LAK run on A15 SiV3 finished: incompressibility = 194 GPa [expt.: bulk modulus = 176 GPa (300 K)]
BEEF-vdW run on Ni3Sn-type Al3La finished: lattice parameter a = 6.699 angstrom, c-axis length = 4.599 angstrom [expt.: a = 6.667, c = 4.616 Å (Ni3Sn type, X-ray powder diffraction)]
DFT-PBE run on D-type Er2S3 finished: formation enthalpy = -2.08 eV per atom
revPBE run on 2H-MoSe2 (remark: it relaxed far from the starting structure) finished: formation enthalpy = -0.64 eV per atom [expt.: formation enthalpy = -234.4 kJ/mol, or -0.8098 eV/atom (298 K, fluorine combustion calorimetry)]
r2SCANh run on LiN3 in C2/m finished: formation enthalpy = -0.13 eV per atom [expt.: formation enthalpy = 11 kJ/mol, or 0.0285 eV/atom]
revPBE+D3 run on KH3Se2O6 in Pbcn finished: cell volume per atom = 13.5 Å^3/atom
SCAN run on pyrite-type RhSe2 in Pa-3 finished: total magnetic moment per atom = 0.00 μ_B/atom
DFT-r2SCAN run on huntite-type B4Fe3GdO12 finished: elastic constant C33 = 212 GPa, elastic constant C44 = 48.4 GPa, elastic constant C66 = 71.3 GPa
rev-vdW-DF2 run on BFe2O12P3 in P6_3/m (remark: in its own antiferromagnetic order) finished: total magnetic moment per atom = 0.00 μ_B/atom
DFT (LDA) run on B2 GaRh in Pm-3m finished: formation enthalpy = -0.71 eV per atom [expt.: formation enthalpy = -0.759 eV per atom (give or take 0.024, by direct synthesis calorimetry)]
r2SCAN+rVV10 run on γ-Ge3N4 in Fd-3m finished: formation enthalpy = -0.15 eV per atom [expt.: Ge3N4 (phase not stated): formation enthalpy = -61.9 kJ/mol (298 K)]
PBE0 run on CuP2 in P21/c finished: computed electronic band gap = 2.20 eV [expt.: band gap = 1.51 eV (optical absorption edge at room temperature)]